crystal  space group  case  method  remark  result  experiment
Ba2MgCrO6  Fm-3m, cubic  -  HSE06 hybrid DFT  doubtful  hole effective mass (harmonic mean over directions) 3.064 m_e  -
Cd4Zn4S5Se3  P3m1, trigonal  -  r2SCAN meta-GGA  without LO-TO splitting  ω_max(Γ) 334 cm-1  -
MgLuZn  P-62m, hexagonal  -  DFT-LDA  -  calculated band-gap energy 0.00 eV  -
IBr3  P-1  -  PET-OMAD-S+D3(BJ) (machine-learned potential)  without LO-TO splitting  ω_max(Γ) 222 cm-1  -
MgCdGe2P4  I-4  -  SCAN  doubtful  CBM effective mass 0.20 m_e  -
MnRh2Si  Fm-3m  -  r2SCAN meta-GGA  -  lowest q = 0 optical phonon frequency ν_opt (minus sign if imaginary) 201.9 cm-1  -
Mn2Pt3  I4/mmm, tetragonal  -  r2SCAN meta-GGA  not the ground state; without LO-TO splitting  ω_max(Γ) 251 cm-1  -
Sc3WO  Pm-3m, cubic  -  r2SCAN meta-GGA  -  DOS within ~0.2 eV of E_F 0.535 states/eV per atom; unscreened plasma energy averaged over polarisation directions 3.762 eV; direction-averaged ρλ 16.47 10⁻¹⁶ Ω m²  -
HfW2S2Se4  P3m1, trigonal  -  HSE06 hybrid DFT  -  DOS within ~0.2 eV of E_F 0.212 states/eV per atom  -
W2CuPd3  Pmm2, orthorhombic  lattice fixed to that of W2PtPd3  HISS  -  DOS within ~0.2 eV of E_F 0.372 states/eV per atom  -
GdAgO2  R-3m  -  HSE06 hybrid DFT  -  mean atomic volume 17.3 Å³/atom  -
RhPt2Zn  C2/m  -  vdW-DF2  -  mean atomic volume 16.2 Å³/atom  -
CdHgSTe  Pmm2, orthorhombic  -0.8% equibiaxial strain in (001)  DFT (PBEsol)  without LO-TO splitting  ω_max(Γ) 259 cm-1  -
Cd3Hg3Se2S4  Cm, monoclinic  -  HSE06 hybrid DFT  -  calculated band-gap energy 1.01 eV  -
CSi3  P2/m, monoclinic  -  r2SCAN meta-GGA  -  average of the 4 shortest interatomic distances from the C site 1.835 Å  -
HfSb2  I4/mmm  -  MS1  -  mean atomic volume 22.2 Å³/atom  HfSb2 (Pnnm): volume = 24.00 Å³/atom (diffraction)
MgScPt  Cmcm, orthorhombic  -4.5% biaxial (001) strain at constant perpendicular cell length  HSE06 hybrid DFT  -  lowest q = 0 optical phonon frequency ν_opt (minus sign if imaginary) 73.05 cm-1  -
SrHg2Mg2  I4/mmm, tetragonal  -  r2SCAN+rVV10  -  formation energy -0.40 eV atom⁻¹  -
Zr2AuGa  I4/mmm, tetragonal  -  HSE12  -  calculated band-gap energy 0.00 eV  -
Li2CaCl2Br2  Cmmm, orthorhombic  -  PBEsol+D3(BJ)  -  lowest q = 0 optical phonon frequency ν_opt (minus sign if imaginary) 70.60 cm-1  -
SrBe2P2  P-3m1  -  PBEsol on HSE06 bands + SOC  -  isotropically averaged electron mobility μ_e at room temperature 68.38 cm2/V·s; μ_e,ab (300 K) 98.86 cm2/V·s; μ_e along c at room temperature 7.421 cm2/V·s; p-type carrier mobility at room temperature (orientational average) 170.3 cm2/V·s; μ_h,ab (300 K) 201.4 cm2/V·s; hole mobility along the c axis at room temperature 108.1 cm2/V·s  -
SrMgO2  I41/amd, tetragonal  -  r2SCAN meta-GGA  -  D_calc 4.412 g/cc; average distance from each atom to its closest neighbor 2.132 Å; lattice parameter a 4.876 Å; unit-cell parameter c 9.113 Å; avg. distance from Mg to its 6 NNs 2.309 Å  -
ScIn2AlN4  Cmmm, orthorhombic  uniaxially strained by -3% along [001]  r2SCAN meta-GGA  -  mean atomic volume 11.2 Å³/atom  -
Pd2In3  P-3m1, trigonal  uniaxially strained by -2% along [11-20]  r2SCAN meta-GGA  -  lowest q = 0 optical phonon frequency ν_opt (minus sign if imaginary) 91.04 cm-1  -